{"formula": "AlNiRu2", "sg": "Fm-3m", "xc": "optPBE-vdW", "bulk modulus [GPa]": 217}
{"formula": "Mg2PSb3", "sg": "Cmc21", "xc": "DFT-HSE06", "calculated band gap [eV]": 0.67}
{"formula": "AuKPSe3", "sg": "C2/m", "case": "+2.4% [100] uniaxial strain", "xc": "MACE-MPA-0 (machine-learned potential)", "volume [Å³/atom]": 28.7}
{"formula": "AlCr3Y2", "sg": "R-3m", "xc": "PET-OMat-S (machine-learned potential)", "shear modulus (Hill average) [GPa]": 26.75, "Young's modulus (Hill average) [GPa]": 70.29, "elastic constant C11 [GPa]": 98.65, "elastic constant C12 [GPa]": 68.38, "elastic constant C13 [GPa]": 28.92, "elastic constant C33 [GPa]": 118.4}
{"formula": "K2SiBr6", "sg": "I4/m", "xc": "DFT-PBEsol", "lowest optical phonon at the zone centre (negative if imaginary) [cm⁻¹]": 22.95, "mean electronic relative permittivity": 3.537, "reflectance at 589 nm [%]": 14.06, "refractive index at 589 nm": 2.199, "extinction coefficient at 589 nm": 0.040, "refractive index at 193 nm": 3.001}
{"formula": "AlIrNbLi", "sg": "P4/nmm", "xc": "DFT-r2SCAN", "density of states within about 0.4 eV of the Fermi level [states/eV per atom]": 0.363, "energy relative to the F-43m order [meV/atom]": 228.2}
{"formula": "Zr3S3Se2Te", "sg": "P3m1", "case": "(0001) plane strained biaxially by -0.8%", "xc": "rev-vdW-DF2", "density of states within about 0.2 eV of the Fermi level [states/eV per atom]": 0.224, "energy relative to the unstrained cell [meV/atom]": 1.414, "mean in-plane stress, positive in tension [GPa]": -1.106}
{"formula": "LuYP", "sg": "P4/nmm", "xc": "DFT-r2SCAN", "formation energy [eV/atom]": -1.08}
{"formula": "Cu3Ni6Ru4Co2", "sg": "C2/m", "case": "-2.25% axial strain along [010] at fixed cross-section", "xc": "DFT-PBEsol", "mean distance to the nearest neighbour [Å]": 2.472, "shortest distance from Co to its first shell of neighbours [Å]": 2.477, "longest distance from Co to its first shell of neighbours [Å]": 2.551}
{"formula": "Ni4Co15Fe", "sg": "P4/mmm", "case": "external pressure of 5 GPa", "xc": "DFT-r2SCAN", "lattice constant a [Å]": 3.479, "lattice constant c [Å]": 17.38, "density [g/cm³]": 9.274, "mean distance to the nearest neighbour [Å]": 2.446, "shortest distance from Fe to its first shell of neighbours [Å]": 2.460, "longest distance from Fe to its first shell of neighbours [Å]": 2.494}
{"formula": "fct PtFe", "xc": "DFT-PBEsol", "magnetic moment [μB/atom]": 1.60, "lab value": "net moment 1.7 μB/atom"}
{"formula": "α-cristobalite SiO2", "sg": "P4_12_12", "xc": "GW (G0W0 from HSE06)", "calculated smallest direct gap [eV]": 9.268, "lab value": "SiO2 (P42/mnm): optical gap 8.75 eV (single crystal, 290 K, optical absorption threshold)"}